Computed values

hybrid DFT (HSE06) run on Br8K3Na3Sc (R-3m) finished: computed band-gap energy = 1.56 eV
hybrid DFT (HSE06) run on Cs2HfO12W3 (C2) finished: computed band-gap energy = 4.41 eV; vs expt.: CsHf0.5W1.5O6 (alloy, Fd-3m): band gap = 3.5 eV (diffuse reflectance)
hybrid DFT (HSE06) run on defect chalcopyrite Al2HgTe4 finished: computed band-gap energy = 1.96 eV
hybrid DFT (HSE06) run on CH2HgN5 (P21/c) finished: computed band-gap energy = 4.46 eV
hybrid DFT (HSE06) run on Cl4ISb (P1) finished: computed band-gap energy = 1.74 eV
hybrid DFT (HSE06) run on C5H14AsF3O2P2 (P-1) finished: computed band-gap energy = 6.63 eV
hybrid DFT (HSE06) run on KSrCoCl5 (C2/c) finished: computed band-gap energy = 4.76 eV
DFT (r2SCAN) run on Ga2Ir2RhSnY3 (Amm2) finished: computed band-gap energy = 0.00 eV
hybrid DFT (HSE06) run on S6Sn5 (C2/m) finished: computed band-gap energy = 0.00 eV
GW (G₀W₀@HSE06) run on LaOSbZn (P4/nmm) finished: computed band-gap energy = 0.89 eV
hybrid DFT (HSE06) run on Cs3RbMo2S8 (P-3m1) finished: computed band-gap energy = 2.60 eV
hybrid DFT (HSE06) run on Ga2GeTe4 (I-4) finished: computed band-gap energy = 0.60 eV
hybrid DFT (HSE06) run on B2O6Tl3Y (P-3m1) finished: computed band-gap energy = 3.45 eV
hybrid DFT (HSE06) run on MgS8V4 (P-1) finished: computed band-gap energy = 0.96 eV
r²SCAN+rVV10 run on CuNaNpTe3 (Cmcm) finished: computed band-gap energy = 0.53 eV
r²SCAN+rVV10 run on Cs5BrF4 (C2/m) finished: computed band-gap energy = 5.08 eV
hybrid DFT (HSE06) run on Na4P4Sr3 (Immm) finished: computed band-gap energy = 0.83 eV
hybrid DFT (HSE06) run on F2Li3MnO2 (Cmmm) finished: computed band-gap energy = 4.76 eV
hybrid DFT (HSE06) run on EuTe4U (Imm2) finished: computed band-gap energy = 0.00 eV
hybrid DFT (HSE06) run on NaPtPS4 (I4/mcm) finished: computed band-gap energy = 2.61 eV
hybrid DFT (HSE06) run on BiSb2Se4 (Cmcm) finished: computed band-gap energy = 0.00 eV
hybrid DFT (HSE06) run on Mg3O6Te (R3) finished: computed band-gap energy = 5.04 eV
hybrid DFT (HSE06) run on CaI4In2 (C2/m) finished: computed band-gap energy = 2.86 eV
hybrid DFT (HSE06) run on B2BaGeSe6 (P1) finished: computed band-gap energy = 2.68 eV
hybrid DFT (HSE06) run on Eu5O7S6V3 (Pmmn) finished: computed band-gap energy = 0.00 eV
hybrid DFT (HSE06) run on Ag2BaS3SeSn (P1) finished: computed band-gap energy = 1.21 eV
hybrid DFT (HSE06) run on KYPaS4 (Imma) finished: computed band-gap energy = 1.87 eV
hybrid DFT (HSE06) run on ordered Hg0.5Cd0.5S (I-42d) finished: computed band-gap energy = 1.25 eV
hybrid DFT (HSE06) run on Ba3Cr2O7 (P-1) finished: computed band-gap energy = 2.06 eV
hybrid DFT (HSE06) run on CrPdRb2S4 (Fddd) finished: computed band-gap energy = 1.13 eV
r²SCAN+U run on Cr2O6ScV (R3) finished: computed band-gap energy = 1.58 eV
hybrid DFT (HSE06) run on F6PdSb (Fm-3m) finished: computed band-gap energy = 0.08 eV